Compound  Symmetry  Case  lab value  Theory  Remark  Result
FeBiB<sub>2</sub>O<sub>6</sub>  R-3, No. 148  -  -  PET-OMat-S (machine-learned potential)  not the ground state  C<sub>44</sub> 57.24 GPa; VRH Poisson's ratio 0.310; polycrystalline P-wave velocity 6.281 km s⁻¹; aggregate shear-wave velocity V<sub>S</sub> 3.298 km s⁻¹; θ<sub>D</sub> from the mean sound velocity 491.6 K
Pt<sub>4</sub>Mo  I4/m, No. 87  +0.5% biaxial strain parallel to (001)  -  DFT-PBEsol  -  atomic volume 15.0 Å^3/atom
TaLaN<sub>2</sub>O  Pmc2<sub>1</sub>, No. 26  -  -  DFT-PBEsol  without LO-TO splitting  maximum zone-center phonon frequency (no LO-TO splitting) 910 cm-1
AlGa<sub>2</sub>InN<sub>2</sub>Sb<sub>2</sub>  Pm, No. 6  -  -  DFT-r2SCAN  -  mean distance between the antimony site and the 4 closest atoms 2.868 Å
Ir<sub>7</sub>Ag  P4/mmm, No. 123  -1% biaxial strain parallel to (110)  -  DFT-r2SCAN  -  relative change in the (110) interplanar spacing 0.807 %
Al<sub>2</sub>InAs<sub>3</sub>  Imm2, No. 44  -2.4% biaxial strain parallel to (001)  -  DFT-r2SCAN  -  min. optical phonon freq. at Γ (imag. as negative) 68.03 cm-1; lattice thermal conductivity at 300 K, averaged over x, y and z 26.34 W/(m·K); isotropic average of the lattice thermal conductivity tensor at 300 K in the absence of isotopic disorder 26.39 W/(m·K)
CuV<sub>2</sub>CS<sub>2</sub>  P3m1, No. 156  -  -  DFT-PBEsol  -  in-plane ρλ product 12.01 10⁻¹⁶ Ω m²; ρ<sub>0</sub> × λ (∥ c) 38.37 10⁻¹⁶ Ω m²; VRH Poisson's ratio 0.298; polycrystalline P-wave velocity 7.258 km s⁻¹; aggregate shear-wave velocity V<sub>S</sub> 3.894 km s⁻¹; θ<sub>D</sub> from the mean sound velocity 560.4 K
PbGe<sub>5</sub>  Cm, No. 8  -  -  MACE-MPA-0 (machine-learned potential)  -  Γ-point frequency of the computational cell's topmost phonon branch 248.3 cm-1
9R-RuBaO<sub>3</sub>  -  -  highest zone-centre phonon 625 cm⁻¹ (9-layer polytype, single crystal, 300 K, Raman scattering)  PET-OMat-S (machine-learned potential)  without LO-TO splitting  maximum zone-center phonon frequency (no LO-TO splitting) 588 cm-1
Ga4S4TeSe  Imm2  -  -  HISS+SOC  -  computed E<sub>g</sub> 3.33 eV
CdMg<sub>3</sub>As<sub>8</sub>  C222, No. 21  -  -  PET-OMAD-S (machine-learned potential)  -  atomic volume 23.9 Å^3/atom
CuRh<sub>2</sub>Mo  Pmmm, No. 47  -  -  r2SCAN+SOC  -  computed E<sub>g</sub> 0.00 eV
BaSrF2  R-3m  +3% biaxial strain in the (0001) plane  -  optB86b-vdW  -  average DOS within approximately ±0.2 eV of the Fermi level 0.261 states/eV per atom; mean Fermi speed 2.649 10⁵ m/s; E<sub>strained</sub> − E<sub>unstrained</sub> 9.549 meV/atom; mean in-plane stress σ<sub>∥</sub> (positive = tensile) 1.869 GPa
RbN<sub>3</sub>  P4/mmm, No. 123  -  RbN3 (I4/mcm): highest zone-centre phonon 2008 cm⁻¹ (infrared)  DFT-r2SCAN  without LO-TO splitting  maximum zone-center phonon frequency (no LO-TO splitting) 2216 cm-1
Ta<sub>2</sub>BaO<sub>6</sub>  P-31m, No. 162  -1.5% biaxial strain parallel to (11-20)  -  DFT-r2SCAN  without LO-TO splitting  maximum zone-center phonon frequency (no LO-TO splitting) 779 cm-1
Ir<sub>2</sub>NbHfCa  I-4m2, No. 119  -  -  DFT-r2SCAN  -  ρ<sub>calc</sub> 10.89 g/cm^3; nearest-neighbor distance averaged over all atoms 2.758 Å; lattice parameter a 4.463 Å; lattice constant c 10.66 Å; mean distance between the hafnium site and the 4 closest atoms 2.624 Å